First-principles data

We ran PBEsol on YGaSc2N4 (Imm2, orthorhombic) and found that its volume is 11.8 Å³ per atom. When HgCdS2 (P3m1, trigonal) (biaxial ε_∥ = +1.5%, (0001) plane) is calculated with PBEsol, the volume is 25.6 Å³ per atom. We ran PET-MAD-S 1.6 (machine-learned potential) on Ga2Al2Cu7 (P-6m2, hexagonal) (uniaxial strain ∥ [1-100]: +3%) and found that its volume is 13.2 Å³ per atom. When CuPt-ordered GaInSb2 (R3m, rhombohedral) is calculated with PBEsol, the volume is 31.6 Å³ per atom. When Si2GeO6 (C222, orthorhombic) (biaxial ε_∥ = -1.6%, (001) plane) is calculated with rigid-ion Morse (force field), the volume is 14.7 Å³ per atom. We ran PET-MAD-S 1.6 (machine-learned potential) on InAsS2 (P-6m2, hexagonal) and found that its volume is 22.4 Å³ per atom. When PbSi3C2Ge2 (Cmm2, orthorhombic) (under 5 GPa pressure) is calculated with PBEsol, the volume is 16.0 Å³ per atom. When AlGaAs2 (P3m1, trigonal) (under 1 GPa pressure) is calculated with PBE+D3(BJ), the volume is 22.7 Å³ per atom. We ran PBEsol on HfSiO4 (F-43m, cubic) and found that its volume is 23.0 Å³ per atom. Experimentally, HfSiO4 (I41/amd) has a volume of 10.73 Å³/atom (diffraction). When Al4Te2SeS (P3m1, trigonal) (under 4 GPa pressure) is calculated with r2SCAN+D4, the volume is 24.6 Å³ per atom. We ran PBEsol on defect chalcopyrite Ga2HgSe4 (biaxial ε_∥ = +2%, (001) plane) and found that its volume is 25.9 Å³ per atom. When PbAl2SrO6 (P4/mmm, tetragonal) (under 1.5 GPa pressure) is calculated with r2SCAN, the volume is 10.6 Å³ per atom. When GaReBe4 (F-43m, cubic) is calculated with PBE, the volume is 10.0 Å³ per atom. When SnSiGe2 (R3m, rhombohedral) is calculated with LDA, the volume is 24.2 Å³ per atom. When beta-HgS is calculated with optB88-vdW, the volume is 27.3 Å³ per atom. When HgS (F-43m) is measured, the volume is 25.05 Å³/atom (diffraction). When SiGe (Cm, monoclinic) (biaxial ε_∥ = -2%, (010) plane) is calculated with PBEsol, the volume is 20.8 Å³ per atom. We ran PBE on TaVO5 (Pm) and found that its volume is 12.9 Å³ per atom. In experiments on TaVO5 (Pnma), the volume is 16.19 Å³/atom (diffraction). When ScInN2 (P4/mmm) is calculated with LDA, the volume is 11.7 Å³ per atom. We ran MACE-MPA-0 (machine-learned potential) on WVS4 (P2_1/c, monoclinic) (under 5 GPa pressure) and found that its volume is 15.9 Å³ per atom. We ran PBE on Si3C (R3m, rhombohedral) (under 15 GPa pressure) and found that its volume is 12.9 Å³ per atom. We ran PBE+U on EuNi2Ge3 (I4/mmm) and found that its volume is 17.7 Å³ per atom. We ran PBE on AlGa2InO6 (R3, rhombohedral) (ordered R3 structure with 50% unlike-atom pairs) and found that its volume is 10.4 Å³ per atom. When Cd5Se2Te3 (R3m, rhombohedral) is calculated with PET-OMat-S (machine-learned potential), the volume is 33.7 Å³ per atom. We ran SevenNet-l3i5 (machine-learned potential) on Zn2HgMg2Te5 (R3m, rhombohedral) (ordered R3m structure with 25% unlike-atom pairs) and found that its volume is 33.0 Å³ per atom. When cinnabar-type HgSe (P3221) (-1% biaxial strain in the (0001) plane) is calculated with PBE+D3(BJ), the volume is 25.6 Å³ per atom. In the lab, unstrained HgSe (F-43m) shows a volume of 28.15 Å³/atom (diffraction). When TiPbO2S (P4mm, tetragonal) (under 10 GPa pressure) is calculated with PET-MAD-S 1.6 (machine-learned potential), the volume is 14.7 Å³ per atom. We ran PBEsol on ZnCuMg (Imma, orthorhombic) and found that its volume is 14.7 Å³ per atom. When NbN (I4_1md, tetragonal) (biaxial ε_∥ = -1%, (100) plane) is calculated with PET-OMat-S (machine-learned potential), the volume is 11.0 Å³ per atom. As measured, unstrained NbN (Fm-3m) has a volume of 10.47 Å³/atom (diffraction). We ran r2SCAN on WSnO5 (Pm, monoclinic) (biaxial ε_∥ = +1.5%, (010) plane) and found that its volume is 14.0 Å³ per atom. We ran WC on C15 ScAl2 (Fd-3m) and found that its volume is 17.9 Å³ per atom. When W2SSe3 (P2_1/m, monoclinic) is calculated with optB88-vdW, the volume is 20.8 Å³ per atom. When wurtzite GaN (P6_3mc, hexagonal) (uniaxial strain ∥ [1-100]: +1%) is calculated with PBE, the volume is 11.8 Å³ per atom. Experimentally, unstrained GaN (P63mc) has a volume of 11.52 Å³/atom (diffraction).